Relaxed structures from a DFT study of Li on Y's site in YOF (R-3m)

They can include metastable forms and reference structures, such as a clean host or a free molecule. Learned potentials proposed many of the starting structures, and made any amorphous part.

A periodic cell (F44LiO44Y43, charge +1, atomic moments summing to 0.9 μB), relaxed in r2SCAN with forces of up to 0.11 eV/Å left:
132
Lattice="-1.8981 -1.0959 12.5995 -11.3886 2.1917 -6.2998 3.7962 -10.9587 -6.2998" pbc="T T T"
O -8.218 -8.328 -9.164
O -5.598 -7.611 -8.703
O -7.591 -4.32 -8.6
Y -3.84 -8.765 -8.04
Y -5.714 -5.512 -8.027
Li -7.479 -9.317 -7.548
F -1.88 -9.866 -6.968
F -3.789 -6.576 -6.971
F -7.629 -6.414 -6.956
F -9.472 -3.27 -6.964
F -7.584 -8.775 -5.598
F -3.78 -8.76 -5.609
F -0.017 -8.745 -5.62
F -9.544 -5.454 -5.592
F -5.654 -5.469 -5.602
F -1.884 -5.479 -5.603
F -7.547 -2.19 -5.622
F -9.958 1.363 -5.197
Y 1.762 -9.759 -4.698
Y -5.701 -9.843 -4.597
Y -7.566 -6.594 -4.613
Y -3.782 -6.565 -4.567
Y -1.93 -9.858 -4.55
Y -0.009 -6.539 -4.547
Y -9.456 -3.329 -4.521
Y -5.674 -3.293 -4.55
Y -7.554 -0.027 -4.526
O -5.674 -7.658 -4.011
O -1.876 -7.675 -3.992
O 1.891 -7.676 -3.968
O -7.562 -4.394 -3.998
O -3.777 -4.379 -3.993
O -9.44 -1.149 -4.024
O -5.684 -1.099 -3.98
O 2.042 -9.931 -2.372
O -11.383 -0.08 -2.352
O -5.694 -9.857 -2.311
O -1.916 -9.879 -2.261
O -7.584 -6.582 -2.295
O -3.77 -6.574 -2.288
O 0.015 -6.539 -2.265
O -5.659 -3.274 -2.25
O -1.889 -3.271 -2.285
O -7.579 -0.002 -2.283
O -3.782 -0.001 -2.288
O -9.472 -3.32 -2.249
Y -9.462 -7.674 -1.754
Y -5.682 -7.663 -1.755
Y -1.873 -1.086 -1.762
Y -1.879 -7.668 -1.737
Y 1.95 -7.543 -1.678
Y -7.565 -4.393 -1.718
Y -3.776 -4.387 -1.721
Y 0 -4.354 -1.735
Y -9.485 -1.085 -1.721
Y -5.685 -1.083 -1.706
F 0.172 -8.858 -0.855
F -7.548 -8.79 -0.681
F -3.803 -8.754 -0.672
F -5.689 -5.489 -0.691
F -1.901 -5.47 -0.664
F -7.573 -2.167 -0.669
F 0.032 -2.2 -0.667
F -9.47 1.067 -0.678
F -9.484 -5.586 -0.612
F -3.67 -2.111 -0.591
F -1.806 -7.72 0.637
F -0.02 -10.933 0.691
F -5.672 -7.636 0.699
F -3.833 -4.364 0.684
F 0.007 -4.424 0.708
F -7.59 -4.343 0.672
F -9.5 -1.097 0.696
F -5.664 -1.087 0.716
F -9.479 -7.92 0.834
F -1.627 -0.954 0.922
Y -3.765 -8.781 1.727
Y -7.424 -8.639 1.737
Y -1.908 -5.519 1.749
Y -9.481 -5.432 1.749
Y -5.68 -5.438 1.74
Y -11.388 -2.181 1.731
Y -7.605 -2.168 1.742
Y 0.02 -8.768 1.765
Y -0.008 -2.403 1.766
Y -3.809 -2.199 1.766
O -5.636 -9.888 2.234
O -1.894 -9.864 2.295
O 1.913 -9.856 2.288
O -3.78 -6.59 2.275
O -0.001 -6.578 2.326
O -7.594 -6.485 2.264
O -9.485 -3.265 2.296
O -5.714 -3.261 2.318
O -1.953 -3.34 2.28
O -11.397 0.005 2.291
O -7.596 0.012 2.291
O -3.778 0.035 2.34
O -3.806 -8.77 4.002
O 0.012 -8.782 4.017
O -5.686 -5.486 4.004
O -1.9 -5.489 4.028
O -11.382 -2.179 4.006
O -3.815 -2.212 4.014
O -7.628 -2.153 4.057
Y -1.923 -9.853 4.544
Y -11.402 0.026 4.52
Y -3.803 -6.584 4.568
Y -0.004 -6.579 4.585
Y -9.491 -3.255 4.587
Y -5.719 -3.316 4.586
Y -1.889 -3.283 4.579
Y -3.871 -0.093 4.624
Y -7.617 0.028 4.576
F -0.025 -10.96 5.619
F -1.893 -7.682 5.626
F -7.579 -4.387 5.616
F -3.811 -4.384 5.628
F 0.003 -4.394 5.631
F -5.666 -1.118 5.616
F -1.935 -1.096 5.603
F -9.666 -0.983 5.741
F 0.002 -6.586 7.008
F -5.697 -3.281 7.004
F -1.895 -3.284 6.981
F -7.555 -0.04 6.959
Y -3.794 -4.372 8.031
Y -1.882 -1.075 7.988
Y -5.692 -1.103 8.051
O -1.9 -5.465 8.597
O -3.783 -2.181 8.589
O -1.896 -1.081 10.298

A periodic cell (F44LiO44Y43, charge +3, atomic moments summing to 0.9 μB), relaxed in r2SCAN:
132
Lattice="-1.8981 -1.0959 12.5995 -11.3886 2.1917 -6.2998 3.7962 -10.9587 -6.2998" pbc="T T T"
O -7.514 -8.348 -9.191
O -6.349 -7.723 -8.819
O -7.58 -4.27 -8.649
Y -3.674 -8.911 -7.967
Y -5.747 -5.334 -7.982
F -4.139 -6.793 -7.341
F -1.875 -9.906 -6.976
F -9.44 -3.25 -6.973
F -7.576 -6.27 -6.883
F -0.05 -8.756 -5.653
F -2.021 -5.594 -5.718
F -7.572 -8.781 -5.621
F -3.723 -8.731 -5.613
F -9.592 -5.455 -5.617
F -5.545 -5.446 -5.62
F -7.534 -2.175 -5.616
F -9.824 1.279 -5.261
Y 1.72 -9.738 -4.78
Y -5.689 -9.848 -4.599
Y -7.551 -6.597 -4.605
Y -0.018 -6.542 -4.558
Y -1.915 -9.866 -4.507
Y -3.776 -6.573 -4.533
Y -9.44 -3.35 -4.527
Y -5.656 -3.296 -4.535
Y -7.565 -0.048 -4.522
O -5.663 -7.663 -4.03
O -1.854 -7.682 -3.977
O 1.865 -7.703 -3.963
O -7.539 -4.411 -4.009
O -3.751 -4.383 -3.977
O -9.425 -1.175 -4.005
O -5.674 -1.107 -3.978
O 2.725 -9.861 -2.599
O -5.703 -9.855 -2.315
O -7.56 -6.595 -2.295
O -3.749 -6.584 -2.301
O 0.028 -6.526 -2.256
O -1.876 -3.273 -2.301
O -11.367 -0.119 -2.323
O -7.544 -0.066 -2.277
O -3.769 -0.013 -2.29
O -1.921 -9.89 -2.241
O -9.446 -3.352 -2.243
O -5.632 -3.293 -2.244
Y -9.447 -7.676 -1.789
Y -5.648 -7.659 -1.784
Y -1.854 -1.102 -1.799
Y -1.86 -7.672 -1.74
Y 1.976 -7.496 -1.679
Y -7.54 -4.417 -1.714
Y -3.746 -4.396 -1.714
Y -0.009 -4.355 -1.747
Y -9.463 -1.142 -1.716
Y -5.64 -1.134 -1.698
F 0.379 -8.972 -1.07
Li -11.365 1.373 -1.067
F -7.554 -8.79 -0.705
F -3.786 -8.755 -0.663
F -5.663 -5.502 -0.683
F -1.904 -5.479 -0.662
F 0.013 -2.193 -0.658
F -9.435 1.139 -0.738
F -9.465 -5.629 -0.606
F -7.538 -2.213 -0.631
F -3.605 -2.1 -0.557
F -1.734 -7.756 0.603
F -5.643 -7.657 0.646
F -0.015 -10.914 0.683
F -7.579 -4.433 0.718
F -3.823 -4.367 0.703
F 0.023 -4.44 0.696
F -9.493 -1.059 0.659
F -5.614 -1.073 0.745
F -9.475 -7.963 0.864
F -1.502 -0.889 1.071
Y -7.385 -8.654 1.524
Y -3.756 -8.794 1.744
Y -1.886 -5.532 1.733
Y -9.473 -5.431 1.735
Y -5.655 -5.442 1.746
Y -11.39 -2.186 1.701
Y -7.59 -2.165 1.741
Y 0.034 -8.771 1.776
Y 0.023 -2.432 1.77
Y -3.791 -2.211 1.781
O -1.892 -9.868 2.289
O 1.934 -9.853 2.277
O -7.549 -6.616 2.334
O -3.774 -6.618 2.262
O 0.008 -6.581 2.339
O -1.929 -3.354 2.272
O -5.702 -3.271 2.313
O -9.479 -3.248 2.266
O -11.385 0.003 2.265
O -7.593 0.019 2.289
O -5.728 -9.814 2.374
O -3.716 0.07 2.404
O -3.767 -8.799 4.035
O 0.03 -8.795 4.007
O -5.682 -5.469 4.024
O -1.905 -5.511 4.013
O -11.408 -2.181 3.973
O -3.814 -2.241 4.024
O -7.618 -2.145 4.05
Y -1.882 -9.865 4.531
Y -3.786 -6.592 4.545
Y -11.41 0.004 4.489
Y 0.005 -6.594 4.589
Y -5.714 -3.303 4.588
Y -1.891 -3.323 4.566
Y -9.503 -3.202 4.57
Y -3.905 -0.133 4.647
Y -7.631 0.033 4.584
F -1.909 -1.019 5.531
F -0.003 -10.979 5.598
F -1.86 -7.679 5.633
F -7.607 -4.372 5.602
F -3.787 -4.414 5.633
F 0.01 -4.435 5.624
F -5.703 -1.112 5.643
F -9.657 -0.996 5.714
F -1.877 -3.243 6.94
F 0.036 -6.618 7.025
F -5.704 -3.3 6.985
F -7.632 -0.007 7.011
Y -3.804 -4.372 8.005
Y -1.879 -1.075 7.981
Y -5.697 -1.109 8.052
O -1.929 -5.479 8.538
O -3.781 -2.185 8.562
O -1.886 -1.084 10.273

A periodic cell (F44LiO44Y43, charge -2), relaxed in r2SCAN:
132
Lattice="-1.8981 -1.0959 12.5995 -11.3886 2.1917 -6.2998 3.7962 -10.9587 -6.2998" pbc="T T T"
O -7.583 -8.774 -10.423
O -5.651 -7.662 -8.607
O -7.585 -4.377 -8.596
Li -7.446 -8.845 -8.39
Y -3.852 -8.769 -8.021
Y -5.724 -5.547 -8.018
F -1.898 -9.875 -6.965
F -9.474 -3.293 -6.959
F -3.783 -6.572 -6.946
F -7.588 -6.427 -6.899
F -0.003 -8.768 -5.593
F -3.766 -8.745 -5.572
F -9.532 -5.473 -5.564
F -5.649 -5.473 -5.567
F -1.885 -5.477 -5.584
F -7.575 -2.201 -5.604
F -9.446 1.072 -5.625
F -7.593 -8.767 -5.472
Y -5.715 -9.848 -4.587
Y -7.593 -6.606 -4.583
Y -5.686 -3.3 -4.555
Y -7.581 -0.007 -4.561
Y -1.888 -9.871 -4.543
Y 1.926 -9.887 -4.506
Y -3.78 -6.577 -4.539
Y 0.017 -6.59 -4.53
Y -9.491 -3.284 -4.546
O -5.668 -7.66 -3.979
O -1.883 -7.673 -3.975
O 1.912 -7.658 -4.005
O -7.592 -4.388 -4.002
O -3.778 -4.381 -3.977
O -9.467 -1.1 -4.014
O -5.677 -1.108 -4.001
O -5.687 -9.866 -2.282
O -1.89 -9.869 -2.272
O 1.82 -9.827 -2.309
O -7.594 -6.579 -2.28
O -3.784 -6.576 -2.262
O 0.012 -6.588 -2.257
O -9.495 -3.281 -2.28
O -5.696 -3.297 -2.283
O -1.886 -3.292 -2.267
O -11.379 -0.046 -2.312
O -7.572 -0.011 -2.302
O -3.794 -0.004 -2.276
Y -9.492 -7.674 -1.715
Y -5.697 -7.677 -1.72
Y -1.881 -7.685 -1.706
Y 1.932 -7.736 -1.712
Y -7.601 -4.382 -1.733
Y -3.792 -4.384 -1.714
Y 0.014 -4.399 -1.701
Y -5.698 -1.099 -1.727
Y -1.887 -1.094 -1.717
Y -9.517 -1.044 -1.728
F -7.588 -8.769 -0.681
F -3.793 -8.774 -0.669
F -9.493 -5.463 -0.687
F -5.698 -5.482 -0.678
F -1.894 -5.482 -0.661
F -7.591 -2.192 -0.678
F -3.807 -2.206 -0.687
F 0.01 -2.195 -0.68
F -0.02 -8.765 -0.634
F -9.38 1.033 -0.622
F -0.032 -10.934 0.737
F -5.687 -7.67 0.698
F -1.914 -7.667 0.716
F -9.489 -7.637 0.677
F -7.595 -4.382 0.684
F -3.806 -4.398 0.694
F 0.002 -4.393 0.704
F -9.495 -1.127 0.72
F -5.704 -1.109 0.69
F -1.928 -1.121 0.675
Y -9.488 -5.485 1.746
Y -7.594 -2.193 1.741
Y -3.803 -2.2 1.743
Y -7.613 -8.787 1.775
Y -3.808 -8.77 1.763
Y -0.015 -8.761 1.764
Y -5.707 -5.495 1.756
Y -1.904 -5.469 1.765
Y -11.384 -2.201 1.758
Y 0.003 -2.168 1.775
O -5.678 -9.882 2.292
O -1.915 -9.862 2.326
O 1.872 -9.85 2.322
O -7.599 -6.569 2.294
O -3.8 -6.574 2.316
O -0.014 -6.566 2.32
O -9.484 -3.291 2.308
O -5.708 -3.306 2.297
O -1.915 -3.291 2.29
O -11.383 -0.028 2.319
O -7.591 -0.003 2.299
O -3.811 -0.027 2.289
O -3.804 -8.764 4.036
O -0.015 -8.759 4.038
O -5.699 -5.492 4.027
O -1.903 -5.469 4.034
O -11.378 -2.206 4.034
O -7.583 -2.2 4.015
O -3.812 -2.213 3.997
Y -1.91 -9.865 4.596
Y -3.802 -6.57 4.589
Y -0.006 -6.557 4.585
Y -9.478 -3.307 4.581
Y -5.689 -3.3 4.576
Y -1.863 -3.228 4.577
Y -11.38 -0.001 4.582
Y -7.579 -0.005 4.57
Y -3.736 -0.008 4.581
F -0.001 -10.962 5.619
F -1.903 -7.668 5.642
F -7.589 -4.393 5.634
F -3.798 -4.383 5.642
F 0.003 -4.388 5.645
F -9.464 -1.108 5.613
F -5.689 -1.114 5.634
F -2.036 -1.179 5.699
F -0.002 -6.572 7
F -5.686 -3.3 7.005
F -1.884 -3.332 7.034
F -7.574 -0.005 6.993
Y -5.684 -1.098 8.049
Y -1.87 -1.081 8.017
Y -3.78 -4.385 8.058
O -1.89 -5.497 8.63
O -3.788 -2.195 8.606
O -1.89 -1.097 10.32

A periodic cell (F44LiO44Y43, charge -2), relaxed in r2SCAN with forces of up to 0.14 eV/Å left:
132
Lattice="-1.8981 -1.0959 12.5995 -11.3886 2.1917 -6.2998 3.7962 -10.9587 -6.2998" pbc="T T T"
O -7.587 -8.777 -10.423
O -5.623 -7.643 -8.611
O -7.585 -4.376 -8.597
Li -7.585 -8.917 -8.401
Y -3.85 -8.768 -8.02
Y -5.72 -5.544 -8.017
F -1.896 -9.876 -6.964
F -9.472 -3.294 -6.959
F -3.774 -6.568 -6.939
F -7.586 -6.419 -6.896
F -0.001 -8.768 -5.595
F -3.762 -8.743 -5.569
F -9.532 -5.472 -5.563
F -5.646 -5.472 -5.564
F -1.88 -5.474 -5.582
F -7.575 -2.2 -5.603
F -9.447 1.072 -5.625
F -7.588 -8.766 -5.471
Y -5.712 -9.847 -4.586
Y -7.59 -6.605 -4.582
Y -5.685 -3.3 -4.554
Y -7.58 -0.007 -4.561
Y -1.887 -9.87 -4.543
Y 1.927 -9.886 -4.512
Y -3.777 -6.575 -4.538
Y 0.019 -6.589 -4.53
Y -9.49 -3.283 -4.546
O -5.665 -7.658 -3.977
O -1.88 -7.672 -3.974
O 1.912 -7.661 -4.004
O -7.59 -4.386 -4.001
O -3.776 -4.38 -3.976
O -9.47 -1.098 -4.012
O -5.674 -1.108 -4.002
O -5.685 -9.865 -2.281
O -1.887 -9.869 -2.273
O 1.836 -9.841 -2.308
O -7.593 -6.577 -2.28
O -3.781 -6.576 -2.26
O 0.016 -6.589 -2.257
O -9.494 -3.278 -2.28
O -5.695 -3.296 -2.283
O -1.884 -3.292 -2.267
O -11.385 -0.029 -2.31
O -7.571 -0.012 -2.304
O -3.792 -0.004 -2.277
Y -9.489 -7.674 -1.715
Y -5.696 -7.676 -1.718
Y -1.878 -7.684 -1.706
Y 1.937 -7.74 -1.713
Y -7.6 -4.38 -1.733
Y -3.79 -4.384 -1.713
Y 0.017 -4.399 -1.702
Y -5.697 -1.098 -1.728
Y -1.885 -1.094 -1.718
Y -9.518 -1.039 -1.728
F -7.586 -8.769 -0.68
F -3.791 -8.773 -0.669
F -9.492 -5.463 -0.686
F -5.697 -5.481 -0.677
F -1.891 -5.482 -0.662
F -7.591 -2.189 -0.679
F -3.805 -2.206 -0.688
F 0.011 -2.194 -0.681
F -0.014 -8.768 -0.639
F -9.367 1.028 -0.617
F -0.026 -10.937 0.733
F -5.686 -7.671 0.7
F -1.909 -7.668 0.715
F -9.488 -7.639 0.678
F -7.593 -4.379 0.683
F -3.804 -4.397 0.694
F 0.003 -4.393 0.703
F -9.495 -1.128 0.721
F -5.701 -1.109 0.69
F -1.929 -1.122 0.673
Y -9.486 -5.484 1.745
Y -7.593 -2.192 1.74
Y -3.801 -2.199 1.742
Y -7.612 -8.787 1.785
Y -3.807 -8.771 1.762
Y -0.011 -8.762 1.763
Y -5.706 -5.495 1.756
Y -1.902 -5.471 1.764
Y -11.382 -2.2 1.758
Y 0.004 -2.169 1.769
O -5.674 -9.886 2.289
O -1.911 -9.863 2.324
O 1.874 -9.85 2.321
O -7.599 -6.563 2.29
O -3.797 -6.575 2.315
O -0.012 -6.566 2.32
O -9.482 -3.29 2.308
O -5.705 -3.305 2.297
O -1.913 -3.292 2.29
O -11.381 -0.027 2.319
O -7.588 -0.002 2.299
O -3.808 -0.025 2.289
O -3.8 -8.764 4.035
O -0.012 -8.759 4.037
O -5.695 -5.49 4.027
O -1.901 -5.469 4.034
O -11.376 -2.205 4.034
O -7.582 -2.199 4.015
O -3.809 -2.211 3.999
Y -1.908 -9.866 4.594
Y -3.8 -6.572 4.588
Y -0.004 -6.557 4.585
Y -9.476 -3.307 4.58
Y -5.688 -3.3 4.576
Y -1.864 -3.231 4.576
Y -11.378 0 4.583
Y -7.578 -0.005 4.57
Y -3.735 -0.008 4.58
F 0.001 -10.962 5.618
F -1.9 -7.668 5.641
F -7.587 -4.39 5.635
F -3.795 -4.383 5.641
F 0.004 -4.384 5.642
F -9.463 -1.108 5.613
F -5.686 -1.113 5.633
F -2.018 -1.171 5.691
F 0 -6.571 7
F -5.683 -3.299 7.004
F -1.883 -3.329 7.032
F -7.571 -0.006 6.991
Y -5.682 -1.098 8.048
Y -1.866 -1.08 8.017
Y -3.778 -4.385 8.058
O -1.887 -5.495 8.63
O -3.785 -2.194 8.605
O -1.888 -1.097 10.319

A periodic cell (F22LiO22Y21, charge -1, atomic moments summing to 0.8 μB), relaxed in r2SCAN with forces of up to 0.24 eV/Å left:
66
Lattice="7.5924 -6.5752 0 -7.5924 -2.1917 6.2998 -1.8981 -7.6711 -6.2998" pbc="T T T"
F -0.065 -8.74 -5.597
Y 3.745 -13.136 -4.56
Y 1.91 -9.858 -4.578
Y -1.907 -9.926 -4.537
O 0.037 -10.962 -4.029
O 3.801 -10.954 -4.034
O -1.925 -7.679 -4.034
O 1.912 -7.676 -4.043
O -3.832 -6.561 -2.36
O 0.006 -13.152 -2.296
O -1.898 -9.951 -2.349
O 1.923 -9.866 -2.311
O 5.682 -9.849 -2.316
O 0.029 -6.57 -2.324
Y -3.792 -10.924 -1.753
Y 1.875 -7.678 -1.754
Y 5.681 -7.666 -1.754
Y 3.824 -10.99 -1.747
Y 0.002 -10.931 -1.747
Y -5.662 -7.693 -1.741
Li -1.556 -7.589 -1.652
Y -0.032 -4.414 -1.737
F -1.904 -12.085 -0.678
F 1.907 -12.06 -0.704
F -5.73 -12.038 -0.682
F -7.588 -8.774 -0.704
F 0.045 -8.801 -0.682
F 3.806 -8.761 -0.684
F 1.896 -5.473 -0.693
F -1.895 -5.38 -0.655
F -0.019 -2.2 -0.702
F -3.942 -8.841 -0.643
F -1.895 -14.308 0.692
F -3.785 -10.996 0.677
F -0.01 -10.984 0.67
F -1.905 -7.663 0.735
F 1.893 -7.658 0.669
F -5.736 -7.636 0.699
F 5.719 -7.648 0.682
F -3.844 -4.382 0.679
F 0.027 -4.383 0.7
F 3.797 -4.387 0.667
Y -1.906 -12.053 1.718
Y -3.78 -8.753 1.68
Y 3.771 -8.781 1.71
Y -0.036 -8.749 1.684
Y -5.718 -5.471 1.727
Y -1.914 -5.502 1.696
Y 1.898 -5.481 1.737
Y -7.557 -8.746 1.769
O -1.906 -9.87 2.272
O 1.861 -9.855 2.273
O -7.615 -6.564 2.291
O -3.821 -6.565 2.28
O 0.003 -6.567 2.287
O 3.777 -6.596 2.271
O -1.936 -3.298 2.25
O -3.803 -8.762 3.988
O -0.022 -8.757 3.993
O -5.712 -5.477 3.997
O -1.912 -5.473 3.994
O -3.827 -2.212 3.966
Y -3.809 -6.571 4.544
Y -5.724 -3.285 4.546
Y -0.003 -6.564 4.551
F -1.911 -7.66 5.594

A periodic cell (F44LiO44Y43, charge +1, atomic moments summing to 0.8 μB), relaxed in r2SCAN with forces of up to 0.11 eV/Å left:
132
Lattice="-1.8981 -1.0959 12.5995 -11.3886 2.1917 -6.2998 3.7962 -10.9587 -6.2998" pbc="T T T"
O -7.785 -8.679 -10.14
O -5.629 -7.674 -8.641
O -7.555 -4.321 -8.624
Y -3.814 -8.782 -8.034
Y -5.704 -5.542 -8.042
Li -7.113 -8.888 -7.634
F -1.889 -9.881 -6.972
F -3.786 -6.578 -6.97
F -7.68 -6.481 -7.015
F -9.466 -3.245 -6.977
F -7.575 -8.779 -5.637
F -3.768 -8.764 -5.597
F -0.03 -8.76 -5.631
F -5.695 -5.502 -5.633
F -1.88 -5.5 -5.606
F -7.557 -2.199 -5.636
F -9.725 1.211 -5.441
Y 1.763 -9.803 -4.772
Y -5.714 -9.863 -4.596
Y -7.587 -6.613 -4.625
Y -3.801 -6.577 -4.586
Y -5.698 -3.304 -4.579
Y -7.579 -0.029 -4.554
Y -1.926 -9.868 -4.537
Y -0.012 -6.566 -4.534
Y -9.482 -3.32 -4.532
O -5.694 -7.673 -4.023
O -1.883 -7.683 -4.004
O -7.601 -4.415 -4.037
O -3.799 -4.393 -4.02
O -9.456 -1.144 -4.037
O -5.696 -1.11 -4.002
O 1.889 -7.777 -3.918
O 2.917 -10.458 -2.759
O -5.708 -9.863 -2.307
O -7.594 -6.589 -2.313
O -3.79 -6.578 -2.306
O -9.479 -3.312 -2.269
O -5.697 -3.301 -2.297
O -1.908 -3.284 -2.31
O -11.371 -0.119 -2.346
O -7.583 -0.015 -2.306
O -3.796 -0.015 -2.296
O -1.931 -9.877 -2.239
O -0.004 -6.555 -2.242
Y -9.462 -7.686 -1.752
Y -5.703 -7.673 -1.762
Y -1.93 -7.655 -1.767
Y -1.891 -1.107 -1.772
Y 1.973 -7.475 -1.675
Y -7.589 -4.405 -1.743
Y -3.802 -4.385 -1.746
Y -0.019 -4.352 -1.74
Y -9.498 -1.088 -1.724
Y -5.7 -1.105 -1.731
F 0.641 -9.151 -1.229
F -7.571 -8.777 -0.691
F -3.82 -8.738 -0.672
F -9.492 -5.538 -0.659
F -5.691 -5.501 -0.704
F -1.928 -5.486 -0.669
F -7.56 -2.189 -0.664
F -3.767 -2.183 -0.671
F 0.002 -2.216 -0.692
F -9.416 1.055 -0.659
F -1.675 -7.816 0.532
F -0.1 -10.866 0.67
F -9.495 -7.788 0.721
F -5.704 -7.671 0.7
F 1.767 -7.654 0.667
F -7.598 -4.4 0.667
F -3.823 -4.381 0.681
F 0.003 -4.413 0.697
F -9.499 -1.111 0.696
F -5.641 -1.076 0.731
F -1.825 -1.062 0.724
Y -3.778 -8.796 1.717
Y -9.471 -5.475 1.73
Y -5.682 -5.485 1.714
Y -1.891 -5.5 1.741
Y -11.391 -2.196 1.733
Y -7.6 -2.19 1.725
Y -3.803 -2.229 1.728
Y 0.015 -8.784 1.811
Y -7.475 -8.72 1.764
Y 0.006 -2.345 1.775
O -5.649 -9.889 2.247
O -3.746 -6.616 2.237
O -1.916 -9.866 2.314
O 1.907 -9.875 2.278
O -7.597 -6.561 2.267
O -0.014 -6.582 2.334
O -9.487 -3.285 2.272
O -5.723 -3.307 2.277
O -1.925 -3.325 2.261
O -11.407 -0.002 2.289
O -7.595 0.003 2.29
O -3.728 0.04 2.38
O -3.81 -8.77 4.003
O 0.007 -8.788 4.024
O -5.681 -5.529 3.972
O -1.904 -5.481 4.021
O -3.838 -2.283 3.966
O -11.389 -2.186 4.001
O -7.614 -2.174 4.02
Y -1.937 -9.864 4.542
Y -11.417 0.013 4.546
Y -3.788 -6.591 4.559
Y -0.008 -6.577 4.589
Y -5.726 -3.362 4.551
Y -9.477 -3.25 4.56
Y -1.869 -3.272 4.569
Y -3.939 -0.186 4.624
Y -7.639 0.011 4.568
F -0.034 -10.961 5.585
F -1.893 -7.69 5.624
F -7.577 -4.41 5.598
F -3.825 -4.407 5.623
F -5.711 -1.17 5.607
F -2.058 -1.092 5.599
F 0.004 -4.442 5.653
F -9.588 -1.034 5.672
F -0.005 -6.654 7.039
F -5.709 -3.301 6.992
F -1.891 -3.301 6.969
F -7.563 -0.027 6.954
Y -3.804 -4.387 8.009
Y -5.708 -1.111 8.045
Y -1.881 -1.088 7.968
O -1.905 -5.489 8.595
O -3.791 -2.181 8.554
O -1.909 -1.096 10.296

A periodic cell (F44LiO44Y43, charge +3, atomic moments summing to 0.9 μB), relaxed in r2SCAN with forces of up to 0.10 eV/Å left:
132
Lattice="-1.8981 -1.0959 12.5995 -11.3886 2.1917 -6.2998 3.7962 -10.9587 -6.2998" pbc="T T T"
O -7.216 -8.329 -9.067
O -8.263 -7.478 -9.121
O -6.032 -7.721 -8.662
O -7.565 -4.258 -8.641
Y -3.72 -8.876 -7.981
Y -5.741 -5.337 -7.982
F -4.033 -6.714 -7.228
F -1.897 -9.887 -6.984
F -9.447 -3.232 -6.976
F -7.598 -6.295 -6.897
F -0.052 -8.745 -5.652
F -1.99 -5.556 -5.693
F -7.581 -8.779 -5.622
F -3.743 -8.741 -5.618
F -5.591 -5.437 -5.617
F -7.539 -2.17 -5.623
F -9.819 1.278 -5.273
Y 1.73 -9.722 -4.786
Y -5.695 -9.846 -4.602
Y -7.56 -6.592 -4.61
Y -3.785 -6.562 -4.568
Y -0.026 -6.529 -4.559
Y -1.917 -9.857 -4.515
Y -9.452 -3.344 -4.525
Y -5.67 -3.283 -4.538
Y -7.574 -0.035 -4.53
O -5.671 -7.656 -4.041
O -1.868 -7.673 -3.994
O 1.86 -7.695 -3.952
O -7.554 -4.403 -4.008
O -3.767 -4.375 -3.995
O -9.423 -1.172 -4.006
O -5.688 -1.093 -3.982
O -5.709 -9.85 -2.322
O -7.57 -6.59 -2.296
O -3.761 -6.571 -2.32
O 0.012 -6.517 -2.255
O -1.892 -3.264 -2.315
O -11.376 -0.126 -2.328
O -7.559 -0.036 -2.283
O -3.784 -0.005 -2.3
O -1.928 -9.873 -2.243
O -9.457 -3.343 -2.244
O -5.64 -3.276 -2.245
Y -9.455 -7.668 -1.78
Y -5.656 -7.651 -1.796
Y -1.885 -7.652 -1.758
Y -0.021 -4.341 -1.751
Y -1.864 -1.09 -1.816
Y 1.979 -7.463 -1.677
Y -7.551 -4.407 -1.716
Y -3.759 -4.387 -1.728
Y -9.47 -1.136 -1.716
Y -5.656 -1.111 -1.703
F 0.493 -9.03 -1.168
Li -11.374 1.353 -1.064
F -7.546 -8.791 -0.712
F -3.798 -8.737 -0.671
F -5.671 -5.495 -0.694
F -1.921 -5.468 -0.666
F -0.01 -2.188 -0.664
F -9.452 1.097 -0.712
F -9.473 -5.601 -0.614
F -7.545 -2.198 -0.637
F -3.59 -2.071 -0.546
F -1.711 -7.762 0.574
F -5.659 -7.644 0.644
F -0.032 -10.893 0.672
F 1.773 -7.636 0.673
F -7.585 -4.424 0.716
F -3.839 -4.357 0.692
F 0.018 -4.441 0.691
F -9.499 -1.068 0.673
F -5.616 -1.06 0.743
F -9.475 -7.928 0.788
F -1.418 -0.836 1.127
Y -7.396 -8.648 1.519
Y -3.764 -8.787 1.733
Y -1.893 -5.525 1.728
Y -9.481 -5.43 1.736
Y -5.664 -5.437 1.735
Y -11.397 -2.178 1.701
Y -7.6 -2.16 1.739
Y 0.026 -8.764 1.792
Y 0.025 -2.435 1.767
Y -3.805 -2.21 1.779
O -1.902 -9.855 2.291
O -5.726 -9.807 2.341
O 1.924 -9.843 2.276
O -7.571 -6.617 2.325
O -3.776 -6.612 2.251
O -0.003 -6.576 2.344
O -5.711 -3.265 2.307
O -1.939 -3.345 2.256
O -9.49 -3.247 2.265
O -11.398 0.01 2.262
O -7.592 0.025 2.287
O -3.698 0.076 2.405
O -3.792 -8.792 4.022
O 0.018 -8.794 4.019
O -5.694 -5.469 4.004
O -1.914 -5.501 4.007
O -11.415 -2.17 3.975
O -3.826 -2.246 4.02
O -7.625 -2.139 4.043
Y -1.905 -9.859 4.531
Y -3.797 -6.588 4.546
Y -11.418 0.013 4.487
Y -0.004 -6.585 4.592
Y -5.725 -3.304 4.582
Y -1.899 -3.32 4.556
Y -9.506 -3.191 4.568
Y -3.934 -0.14 4.646
Y -7.64 0.04 4.578
F -1.912 -0.97 5.489
F -0.032 -10.994 5.599
F -1.883 -7.671 5.626
F -7.598 -4.365 5.604
F -3.803 -4.413 5.621
F 0 -4.433 5.63
F -5.722 -1.114 5.637
F -9.657 -0.988 5.707
F -1.89 -3.219 6.92
F 0.019 -6.619 7.026
F -5.709 -3.285 6.985
F -7.629 0.002 7
Y -3.812 -4.364 7.996
Y -5.71 -1.098 8.047
Y -1.885 -1.06 7.976
O -1.93 -5.462 8.54
O -3.787 -2.17 8.552
O -1.894 -1.073 10.269
